First-principles data

With a hybrid's calculation of manganese's light (HSE06 ΔSCF on r2SCAN+U's structure, scaled to measurement), we obtain for Ba$_3$AgSbO$_6$ in R-3c (ion: Mn4+) a ²E → ⁴A₂ transition energy of Mn⁴⁺ of 1.85 eV.
Calculations on Li$_2$HfF$_6$ in P-31m (element: F, temperature: 800, vacancies: 0) with PET-MAD, by classical dynamics (remark: an upper limit) yield a log10 D*(F) at 800 K (value or upper limit, perfect crystal, universal-potential MD) of -8.28 cm²/s and a log ionic conductivity log₁₀ σ_F at 800 K, or its upper bound, from universal-potential MD simulations of the ideal crystal of -3.16 S/cm.
Calculations on NaAlF$_4$ in Cmcm with r2SCAN+rVV10 yield a hole self-trapping energy of 1.94 eV and a self-trapped hole level depth of 4.89 eV.
Calculations on carbon in the (001) face of silicon at −2 percent strain with the iodine chemical potential set to Δμ = −0.23 eV with DFT-r2SCAN yield a γ$_{surf}$ of 0.605 J m⁻², a chemical-potential margin to the nearest phase boundary of 0.70 eV and an energy change on segregation of -0.301 eV.
With DFT-r2SCAN, we obtain for a SrPt$_2$Sb$_2$(112) slab in P4/nmm a surface energy per unit area of 0.64 J m⁻².
With rev-vdW-DF2, we obtain for Pb$_3$TiO$_6$ in I4mm a density ρ of 8.33 g cm⁻³ and a signed distance to the hull of all other phases (positive above) of 48 meV/atom.
Calculations on NaLaTiO$_4$ in P4/nmm with DFT-r2SCAN yield a computed band gap of 3.03 eV.
With DFT-r2SCAN, we obtain for BaAuSn in Pnma a cell volume per atom of 28.9 Å^3/atom.
Calculations on a PdGe$_2$Te$_3$Se(0001) slab in R-3m with DFT-r2SCAN yield a WF of 5.48 eV.
With DFT-r2SCAN, we obtain for Ti$_4$As$_5$ in P-6m2 a formation energy of -0.88 eV/atom.
Calculations on PdCu5 in F-43m with DFT-PBE yield a cell volume per atom of 12.9 Å^3/atom.
Calculations on LaIrGa$_2$Ge in I4mm with DFT-r2SCAN yield a density ρ of 8.99 g cm⁻³, a signed distance to the hull of all other phases (positive above) of 1 meV/atom, an E$_{coh}$ of 4.92 eV/atom and a DOS(E$_F$) of 0.42 per eV per atom.
Calculations on the (10-11) surface of CdGeI3 in P-31m with r2SCAN+D4 yield a surface energy per unit area of 0.04 J m⁻².
With DFT-r2SCAN, we obtain for MgNiAs in Pnma a density ρ of 5.85 g cm⁻³, a signed distance to the hull of all other phases (positive above) of 27 meV/atom, an E$_{coh}$ of 3.58 eV/atom and a DOS(E$_F$) of 0.46 per eV per atom.
With DFT-PBEsol, we obtain for Pt$_5$Si$_2$ in I4/mcm (compare: mixture) a PBEsol band gap of 0.00 eV.
In the lab, PbO2 (P42/mnm) shows a cohesive energy of 3.34 eV per atom (heats of formation). In the lab, PbO2 (tetragonal, P42/mnm) shows a density of 9375 kg/m³ (293 K). With r2SCAN+rVV10, we obtain for fluorite-type PbO$_2$ a density ρ of 10.67 g cm⁻³, an E$_{coh}$ of 3.86 eV/atom and a DOS(E$_F$) of 0.121 per eV per atom.
Experimentally, KVO3 (Pbcm) has a band gap of 3.1 eV (powder, 295 K, diffuse reflectance). With DFT-HSE06, we obtain for KVO3 in Pbcm a computed min. direct gap of 4.66 eV.
With DFT-r2SCAN, we obtain for BaLuSnSe in Cmcm a density ρ of 6.93 g cm⁻³, an E$_{coh}$ of 4.48 eV/atom and a DOS(E$_F$) of 0.30 per eV per atom.
Calculations on ZrPt$_5$GaAl in I4mm with r2SCAN, harmonic yield a frequency of the lowest-lying optic mode at the Brillouin-zone centre (r²SCAN, imaginary taken as negative) of 68 1/cm, a largest vibrational wavenumber at the Brillouin-zone centre (r2SCAN, LO shift omitted) of 300 1/cm, a r2SCAN frequency of the softest cell-doubling mode (imaginary shown as negative) of 40 1/cm, a r²SCAN minimum phonon frequency (negative if imaginary, otherwise set to 0) of 0 1/cm, a max. phonon freq. (r2SCAN) of 309 1/cm and a r²SCAN mean phonon frequency of 145 1/cm.
Calculations on Cu4TeI2 in P-3m1 with HSE06+D3 yield a computed band gap of 1.60 eV.
With DFT-r2SCAN, we obtain for Rb$_2$BaHgF$_6$ in P2$_1$ a cell volume per atom of 20.5 Å^3/atom.
Calculations on CdTe with 50% ZnTe, doped with 10^19 cm⁻³ P, grown at 750 °C with anion share 0.15 and 10^0 bar of hydrogen, annealed at 400 °C with r2SCAN yield a log10 of the hole concentration in cm⁻³ of 19.00, an acceptor binding energy of 0.0472 eV, a log₁₀ of the charge carried by compensating defects in e per cm³ of 14.5 and a thermodynamic supersaturation of -0.382 eV.
Calculations on Ba2ZnBi2 in Ibam with r2SCAN+rVV10 yield a net magnetization of 0.00 Bohr magnetons per atom.
Calculations on the (10-2) surface of Cs3Cu4Se4 in P2/m with DFT-PBE yield a surface energy per unit area of 0.18 J m⁻².